Task: estimate the HSE06+D3(BJ) result for CH3Cl3Sn (Pnma, no. 62) (4 GPa).
Answer: calculated lowest direct band-gap energy E_dir 4.919 eV

Task: estimate the DFT (LDA) result for Ag3HfF7 (Cm, no. 8) (uniaxial [100] strain of -2.4%).
Answer: calculated lowest direct band-gap energy E_dir 1.432 eV

Task: estimate the HLE16 result for ordered Rb1.5Na0.5S (P-4m2, no. 115).
Answer: calculated lowest direct band-gap energy E_dir 3.605 eV

Task: estimate the r2SCANh result for SiHBr3 (P6_3, no. 173) (4 GPa).
Answer: calculated lowest direct band-gap energy E_dir 5.626 eV

Q: What does HSE06+D3 give for PbH3Br (Cmc2_1, no. 36) (5 GPa)?
A: The calculated lowest direct band-gap energy E_dir is 3.951 eV and the directionally averaged hole effective mass (harmonic mean) is 0.724 m_e.

Task: estimate the evGW0@r2SCAN result for ordered CaTe0.5Se0.5 (P4/mmm, no. 123).
Answer: calculated lowest direct band-gap energy E_dir 1.638 eV

Task: estimate the hybrid DFT (HSE06) result for B3Sb2As (P3m1, no. 156).
Answer: calculated lowest direct band-gap energy E_dir 1.772 eV and directionally averaged hole effective mass (harmonic mean) 0.216 m_e

Q: What does hybrid DFT (HSE06) give for SrHfSb2O8 (P-3m1)?
A: The calculated lowest direct band-gap energy E_dir is 4.094 eV and the median optical transition energy is 9.646 eV.

In the lab, unstrained Cu2GeS3 (Cc) shows a band gap of 1.65 eV (powder, 295 K, quantum-efficiency edge).
Q: What does hybrid DFT (HSE06) give for Cu2GeS3 (copper germanium sulphide) (Imm2, no. 44) (+0.5% (001) biaxial strain) (remark: doubtful)?
A: The calculated lowest direct band-gap energy E_dir is 0.673 eV.

Q: What does hybrid DFT (HSE06) give for La3Al15Zr5O37 (Cc, no. 9) (remark: doubtful: the cells may differ in a second way, such as a distortion that only some of them made, so their differences needn't come from the stated change)?
A: The calculated lowest direct band-gap energy E_dir is 5.478 eV.

Task: estimate the hybrid DFT (HSE06) result for PbS2 (lead disulfide) (P6_3mc, no. 186).
Answer: calculated lowest direct band-gap energy E_dir 1.004 eV and directionally averaged hole effective mass (harmonic mean) 1.082 m_e

Task: estimate the PBE0 result for SrO6Br2 (C2/c).
Answer: calculated lowest direct band-gap energy E_dir 6.796 eV, isotropic shear modulus μ (Hill approximation) 16.27 GPa, Hill Young's modulus EH 41.03 GPa, Poisson's ratio (Hill) 0.261, polycrystalline longitudinal sound velocity 3.650 km s⁻¹ and vt (polycrystal) 2.075 km s⁻¹

Q: What does GW (G0W0@r2SCAN) give for C2H18CdN2O12S2 (P-1, no. 2) (1 GPa)?
A: The calculated lowest direct band-gap energy E_dir is 8.229 eV.

Q: What does DFT (r2SCAN) give for GeC (germanium carbide) (P3m1, no. 156) (using the SiC cell parameters)?
A: The calculated lowest direct band-gap energy E_dir is 3.958 eV.

Q: What does HSE12 give for Ga5Al3Se5S3 (P3m1, no. 156) (3 GPa)?
A: The calculated lowest direct band-gap energy E_dir is 2.701 eV.

Task: estimate the hybrid DFT (HSE06) result for PdS2I6 (P-1).
Answer: calculated lowest direct band-gap energy E_dir 1.633 eV